Within PET-OMAD-S (machine-learned potential), cubic LaAlO3 (Pm-3m) (-3% uniaxial strain along [110]) is found to have an atomic volume of 10.7 Å^3/atom. As measured, unstrained LaAlO3 (Pm-3m) has a volume of 11.08 Å³/atom (diffraction).

monoclinic Ga₂Al₂GeO₈ (Cm) was studied in SevenNet-l3i5 (machine-learned potential), where its atomic volume equals 10.8 Å^3/atom.

tetragonal AgScSe₂ (I4₁/amd) was studied in DFT (PBE), where its atomic volume equals 22.7 Å^3/atom.

SnGeSi (Imm2) was studied in DFT (PBEsol), where its atomic volume equals 25.3 Å^3/atom.

anatase titanium dioxide (-1.2% (001) biaxial strain) was studied in MACE-MPA-0 (machine-learned potential), where its atomic volume equals 11.7 Å^3/atom. In the lab, unstrained TiO2 (I41/amd) shows a volume of 11.36 Å³/atom (diffraction).

orthorhombic CFTSe (Cu₂FeSnSe₄) (Fmm2) (-2.4% (100) biaxial strain) was studied in MACE-MPA-0 (machine-learned potential), where its atomic volume equals 23.0 Å^3/atom.

monoclinic TiPt₃Si₄ (Pm) was studied in DFT (PBE), where its atomic volume equals 15.5 Å^3/atom.

MgO (Fm-3m) was studied in DFT-LDA, where its atomic volume equals 9.0 Å^3/atom. As measured, it has a volume of 9.31 Å³/atom (296 K, diffraction).

triclinic MnAlO₃ (P-1) (+2.4% (001) biaxial strain) was studied in DFT (PBE), where its atomic volume equals 10.0 Å^3/atom.

B2 MnPd (Pm-3m) was studied in r2SCAN meta-GGA (remark: not the ground state), where its atomic volume equals 15.1 Å^3/atom. Experiment gives it a volume of 15.63 Å³/atom (diffraction).

δ′-dititanium nitride was studied in DFT (PBEsol), where its atomic volume equals 12.3 Å^3/atom. Experiment gives it a volume of 12.58 Å³/atom (diffraction).

Within PBE+D4, Cd2Zn2S3Se (P3m1) is found to have an atomic volume of 23.1 Å^3/atom.

rhombohedral ZrSn₃S₈ (R-3m) was studied in DFT (PBE), where its atomic volume equals 24.4 Å^3/atom.

Within vdW-DF2, beta-lithium nitride is found to have an atomic volume of 9.2 Å^3/atom. Experimentally, Li3N (P6/mmm) has a volume of 11.36 Å³/atom (diffraction).

trigonal In₃GaSb₄ (P3m1) (+3% (0001) biaxial strain) was studied in DFT (PBEsol), where its atomic volume equals 34.6 Å^3/atom.

Within PET-OMAD-S (machine-learned potential), LiSbTe2 (R-3m) (-2% biaxial strain in the (0001) plane) is found to have an atomic volume of 26.6 Å^3/atom.